Simulation summary

| compound | symmetry | system | method | remark | theoretical minimum vertical band gap [eV] | experiment |
|---|---|---|---|---|---|---|
| Ga5AlP3As3 | Pmm2, no. 25 | uniaxially strained by +2% along [001] | revPBE | - | 1.351 | - |
| NaCl-type barium monoselenide | - | - | PBE0@PBE | - | 3.772 | smallest direct gap 3.66 eV (NaCl type, single crystal, 2 K, direct gap at X point) |
| BaSrZrPbO6 | F-43m, no. 216 | - | PBEsol | - | 2.557 | - |
| LaAlH6 | R-3m | +0.5% biaxial strain in the (0001) plane | HSE06 | - | 4.132 | - |
| MgZnSi2O6 | C2/c, no. 15 | - | HSE06@PBE | - | 6.049 | - |
| Li2TaNbO6 | R3 | -1.5% biaxial strain in the (11-20) plane | vdW-DF-cx | - | 3.474 | - |
| HfSiO4 (hafnium(IV) silicate) | Cmmm, no. 65 | (001) plane strained biaxially by -2% | GW (G₀W₀@PBE) | - | 3.920 | - |
| KBaTiNbO6 | F-43m | - | mBJ | - | 2.511 | - |
| In2Ga2AlN5 | R3m, no. 160 | uniaxially strained by +1% along [11-20] | LDA | - | 1.350 | - |
| ordered Mg0.5Cd0.5S | P3m1, no. 156 | - | PBE+D3(BJ) | - | 2.175 | - |
| BAlAsBi | P3m1, no. 156 | lattice fixed to that of BAlAsSb | PBE | - | 0.254 | - |
| cubic perovskite lanthanum aluminium oxide | - | (001) plane strained biaxially by -0.75% | GW (G₀W₀@PBE) | - | 4.720 | unstrained LaAlO3 (perovskite, R-3c): band gap 5.6 eV |
| InAlPAs | R3m, no. 160 | lattice fixed to that of InAlPSb | PBEsol | doubtful: the gap is so narrow that the bands may be crossed or inverted | 0.107 | - |
| MgZn3O4 | P3m1 | +2.4% biaxial strain in the (0001) plane | PBE0@PBE | - | 3.665 | Mg0.25Zn0.75O (alloy, wurtzite, P63mc): band gap 3.8 eV (film, 300 K, optical absorption) |
| ordered Mg0.75Cd0.25Te | P-43m, no. 215 | +3.38% [001]/[110] shear strain | PBE+D3(BJ) | - | 1.664 | Mg0.75Cd0.25Te (alloy, F-43m): band gap 2.8 eV (film) |
| WTeO6 | R-3 | - | HSE06@PBE | - | 3.412 | - |
| ilmenite-type ZnGeO3 | R-3 | - | HSE06@PBE | - | 4.056 | - |
| AlGa3Sb4 | P-43m | - | HSE06@PBE | - | 0.942 | - |
| Ge2Sc2O5 | P-3m1, no. 164 | - | LDA | - | 1.023 | - |
| ordered AlAs0.5Sb0.5 | P-4m2, no. 115 | - | revTPSS | - | 0.771 | - |
| ilmenite-type LiNbO3 | R-3 | - | GW (G₀W₀@PBE) | - | 5.756 | LiNbO3 (R3c): smallest direct gap 3.8 eV (single crystal, optical absorption) |
| cubic germanium(II) telluride | Fm-3m, no. 225 | - | HSE06 | doubtful: the step to a band edge, which was taken from another method's bands, may not hold here | 0.311 | - |
| W2SSe3 | - | sheet, -0.8% uniaxial strain in its plane, at right angles to a shortest lattice vector | HSE06@PBE | - | 2.101 | - |
| WTe2 (tungsten(IV) telluride) | - | nanosheet, -0.8% in-plane uniaxial strain perpendicular to the shortest lattice vector | r²SCAN | - | 1.384 | - |